How well do first-principles methods describe RbGaS2 (C2/c)?

Volume: calculated: DFT (r2SCAN) 26.51 Å³/atom; r2SCAN+rVV10 25.92 Å³/atom | measured: 26.01 Å³/atom (293 K, diffraction)